Simulation summary

When orthorhombic B$_{4}$N$_{3}$P [Amm2] is calculated with PET-OMAD-S (machine-learned potential), the average volume per atom is 7 Å^3/atom.

When orthorhombic Co$_{2}$Cu$_{4}$AgMg [Pmm2] (using the Co$_{2}$Cu$_{4}$AgAl cell parameters) is calculated with GGA-PBEsol, the mean nearest-neighbour distance is 2.489 Å and the avg. NN distance at the Mg site (12 neighbors) is 2.609 Å.

When eta-AuSn$_{4}$ [Ccce] is calculated with rSCAN, the average volume per atom is 25 Å^3/atom. Experimentally, AuSn4 (Aea2) has a volume of 24.84 Å³/atom (diffraction).

When cubic Cr$_{4}$N [Pm$\bar{3}$m] is calculated with r²SCAN, the incompressibility is 298 GPa.

When GePbC [P-3m1] is calculated with r²SCAN+rVV10, the average volume per atom is 20 Å^3/atom.

We ran GGA-PBEsol on tetragonal NbCu$_{2}$Al [P4/mmm] and found that its lowest zone-center optical phonon frequency (negative if imaginary) is 149.0 cm⁻¹.

When PdSeBr [C2/m] (on the lattice of PdSBr) is calculated with GW (G0W0 from HSE06), the calculated VBM–CBM gap is 2.0 eV.

We ran MACE-MPA-0 (machine-learned potential) on PbMn4Se2Te3 [I-4m2] and found that its average volume per atom is 32 Å^3/atom.

When L1₁-ordered PtCu ((10$\bar{1}$0) in-plane biaxial strain of +1.6%, no out-of-plane cell relaxation) is calculated with LDA, the electronic density of states near the Fermi level (within about 0.2 eV) is 0.409 states/eV per atom, the Fermi velocity averaged over the Fermi surface is 7.704 10⁵ m/s, the energy difference ΔE with respect to the unstrained lattice is 11.10 meV atom⁻¹ and the average in-plane normal stress (+ tensile, − compressive) is 8.091 GPa.

We ran r²SCAN on orthorhombic Mg$_{2}$Pb$_{3}$Se$_{3}$S$_{2}$ [Imm2] and found that its average volume per atom is 25 Å^3/atom.

We ran GGA-PBEsol on double perovskite Sr$_{2}$CoNbO$_{6}$ [Fm$\bar{3}$m] and found that its calculated smallest valence-to-conduction band gap at the same k-point is 0.660 eV.

When orthorhombic Ag$_{3}$Cu$_{3}$Pt [Cmcm] is calculated with PET-OMat-S (machine-learned potential), the average volume per atom is 15 Å^3/atom.